With OFR2, we obtain for a neutral P-on-In antisite (4-fold site) in Al2In2N3P (P3m1, no. 156) (supercell of 32 atoms) a DOS within ~0.4 eV of E_F of 0.077 states/eV per atom.
Calculations on a neutral Ir-on-Ti antisite in TiIrO4 (titanium iridium oxide) (Pmn2_1, no. 31) (supercell of 48 atoms) with r2SCAN+SOC yield a DOS within ~0.4 eV of E_F of 0.304 states/eV per atom.
With r2SCAN, we obtain for the (110) surface of ScVFe2 (P4/mmm) (6.2 Å film) (remark: doubtful) a surface energy of 1.61 J/m2.
With r2SCAN+D3(BJ), we obtain for N on the O site (3-fold site) in orthorhombic copper germanate (on 1 of 18 sublattice sites) (remark: not the ground state; doubtful) a net magnetic moment of the simulation cell (spin only) of 7 Bohr magnetons.
With vdW-DF3-opt2, we obtain for a neutral Mg-on-Si antisite in Mg2Pt3Si (R-3m) (24-atom cell, from the pure elements) a defect formation enthalpy ΔH_f of 0.53 eV.
Calculations on the (11-20) surface of BaSbAsO6 (P312) (7.7 Å film) with BEEF-vdW yield a conduction band minimum below the vacuum level of 4.72 eV.
With r2SCAN+SOC, we obtain for the (001) surface of AuAlS2 (C2/c) (11.7 Å film) an IP of 5.72 eV.
With HSE06, we obtain for a neutral vacant Co site (site 1 of 3) in Co5Ge (cobalt germanide) (Cmmm, no. 65) (supercell of 36 atoms) a DOS within ~0.4 eV of E_F of 0.334 states/eV per atom, a spin polarization around the Fermi energy of -28.28 %, a net magnetic moment of the simulation cell (spin only) of 49.81 Bohr magnetons and a maximum site-projected spin moment of 1.907 Bohr magnetons.
With LDA, we obtain for a sheet of VTe2 (R3m) (2 layers) a magnetization M of 0.28 Bohr magnetons per atom.
With PBEsol, we obtain for CoNiP (cobalt nickel phosphide) (P4/nmm, no. 129) a cell volume per atom of 10.5 Å³ per atom.
Calculations on a neutral vacant C site (next to 3 Hf and 3 Ti) in C2Hf2NTi (P3m1, no. 156) (24 atoms per supercell, pure elements as reference) with r2SCAN yield a defect formation enthalpy ΔH_f of 1.87 eV.
Calculations on Ca3ZrPd4 intermetallic (P4/mmm, no. 123) with r2SCAN yield a ΔE_f of -0.68 eV/atom.
With HSE06, we obtain for the (110) surface of SnSeTe (C2/m) (3.8 Å film) (remark: doubtful: this k-mesh is coarse for a metal) a conduction band minimum below the vacuum level of 4.45 eV.
With SevenNet-0 (machine-learned potential), we obtain for MgTbNi intermetallic (Cmcm, no. 63) a ΔE_f of -0.34 eV/atom.
With PBEsol, we obtain for neutral interstitial Ni in NiCo2Te4 (nickel cobalt telluride) (I4_1/amd, no. 141) (supercell of 28 atoms) (remark: doubtful: it relaxed to a cell whose proportions differ from the given one's by over 8%) a DOS within ~0.4 eV of E_F of 0.415 states/eV per atom.
Calculations on a (100) film of CrP2 (about 7 Å thick, with Mo for the outermost Cr) with r2SCAN yield a work function of 4.53 eV.
With PBEsol, we obtain for Mo3Zn (Pm-3n) a DOS within ~0.4 eV of E_F of 0.705 states/eV per atom.
With HSE06, we obtain for the (110) surface of LaYNi2Ge4 (Amm2) (7.4 Å film) (remark: doubtful: it includes the strain energy of another functional's geometry) a surface energy of 1.28 J/m2.
With HSE06, we obtain for NbVB (niobium vanadium boride) (I4/mmm, no. 139) a DOS within ~0.4 eV of E_F of 0.354 states/eV per atom.
With PBEsol, we obtain for Zr on the Mn site in manganese aluminum (P4/mmm, no. 123) (on 1 of 16 sublattice sites) a DOS within ~0.4 eV of E_F of 0.628 states/eV per atom, a spin polarization around the Fermi energy of -29.19 %, a net magnetic moment of the simulation cell (spin only) of 33.92 Bohr magnetons and a maximum site-projected spin moment of 2.561 Bohr magnetons.
With r2SCAN, we obtain for a neutral vacant Ta site in TaNi6Ga intermetallic (P4/mmm, no. 123) (32 atoms per supercell, pure elements as reference) a defect formation enthalpy ΔH_f of 3.67 eV.
Calculations on Cu4Si (copper silicide) (I4/m, no. 87) with r2SCAN yield a unit-cell edge length a of 5.623 angstrom, a lattice parameter c of 3.666 angstrom, a theoretical density of 8.087 g/cm^3, a mean distance to the closest neighbouring atom of 2.471 angstrom and a minimum interatomic distance of 2.471 angstrom. Measurements on Cu4Si (phase not stated) find a density of 7.53 g/cm³.
Calculations on Se on the Si site in wurtz-stannite CdCu2S4Si (on 1 of 4 sublattice sites) with HSE06 yield a computed largest energy gap near the Fermi level of 1.677 eV and a computed E_gap (HOMO-LUMO) of 1.677 eV. Measurements on undoped CdCu2S4Si (Pmn21) find a band gap of 2.52 eV (powder, UV/Vis/NIR diffuse reflectance).
Calculations on a neutral In-on-Te antisite (next to 1 Ga and 5 In) in In5Ga3Te8 (I4/mmm) (32-atom cell, from the pure elements) with r2SCAN yield a defect formation enthalpy ΔH_f of 0.95 eV.